First-principles data

orthorhombic PtSi, under biaxial strain of -1% in the (001) plane by DFT (PBEsol) → electronic DOS in a window of about ±0.2 eV centered on the Fermi energy 0.248 states/eV per atom
tetragonal WGeSi in I4mm, tetragonal, under biaxial strain of +1.5% in the (100) plane by DFT (PBE) → electronic DOS in a window of about ±0.2 eV centered on the Fermi energy 0.205 states/eV per atom, Fermi-surface average of vF 4.676 10⁵ m/s
hexagonal close-packed Ru, under biaxial strain of -1% in the (0001) plane by DFT (PBE) → electronic DOS in a window of about ±0.2 eV centered on the Fermi energy 0.762 states/eV per atom, Fermi-surface average of vF 7.164 10⁵ m/s
hexagonal MgTl3 in P6_3/mmc, hexagonal, uniaxial strain ∥ [11-20]: -1.5% by DFT (PBE) (remark: doubtful) → electronic DOS in a window of about ±0.2 eV centered on the Fermi energy 0.488 states/eV per atom
CaCuSi in P-62m by WC → electronic DOS in a window of about ±0.2 eV centered on the Fermi energy 0.504 states/eV per atom
tetragonal Fe2LaSrO6 in P4/mmm, tetragonal, spin-unpolarized by DFT-LDA → electronic DOS in a window of about ±0.2 eV centered on the Fermi energy 1.407 states/eV per atom
hexagonal Mg3Ag in P6_3/mmc, hexagonal by DFT (PBE) (remark: doubtful) → electronic DOS in a window of about ±0.2 eV centered on the Fermi energy 0.291 states/eV per atom
bcc Ti by r2SCAN meta-GGA → electronic DOS in a window of about ±0.2 eV centered on the Fermi energy 2.199 states/eV per atom, Fermi-surface average of vF 2.967 10⁵ m/s
orthorhombic TaRuO4 in Cmmm, orthorhombic by DFT (PBEsol) → electronic DOS in a window of about ±0.2 eV centered on the Fermi energy 0.649 states/eV per atom, spin polarization around the Fermi energy -16.67 %
cubic AuCo3 in Pm-3m, cubic, uniaxial strain ∥ [111]: +4.5% by DFT (PBE) → electronic DOS in a window of about ±0.2 eV centered on the Fermi energy 1.030 states/eV per atom, Fermi-surface average of vF 3.271 10⁵ m/s, spin polarization around the Fermi energy -73.02 %, maximum local spin moment 1.773 Bohr magnetons
rhombohedral PtFe3 in R-3m, rhombohedral by WC → electronic DOS in a window of about ±0.2 eV centered on the Fermi energy 0.767 states/eV per atom, Fermi-surface average of vF 4.000 10⁵ m/s, spin polarization around the Fermi energy -39.39 %, maximum local spin moment 2.661 Bohr magnetons [experiment: PtFe3 (Pm-3m): ordered moment = 2.7 μB (for Fe)]
tetragonal Au2LaSi2 in I4/mmm, tetragonal by r2SCAN meta-GGA → electronic DOS in a window of about ±0.2 eV centered on the Fermi energy 0.263 states/eV per atom
SnTiSe4, two-dimensional structure, +4% in-plane biaxial strain by DFT (PBEsol) (remark: doubtful) → electronic DOS in a window of about ±0.2 eV centered on the Fermi energy 0.328 states/eV per atom
monoclinic ordered PbGe0.25Sn0.75 in P2, monoclinic, uniaxial strain ∥ [001]: +2% by DFT-LDA → electronic DOS in a window of about ±0.2 eV centered on the Fermi energy 0.124 states/eV per atom, strain energy 1.576 meV atom⁻¹, σ_uniaxial (tensile > 0) 0.811 GPa
Zr2CSi in Pmmn by r2SCAN meta-GGA → electronic DOS in a window of about ±0.2 eV centered on the Fermi energy 0.233 states/eV per atom
tetragonal GaPbMn6C2 in P4/mmm, tetragonal by revPBE → electronic DOS in a window of about ±0.2 eV centered on the Fermi energy 0.755 states/eV per atom, spin polarization around the Fermi energy -39.44 %, maximum local spin moment 2.406 Bohr magnetons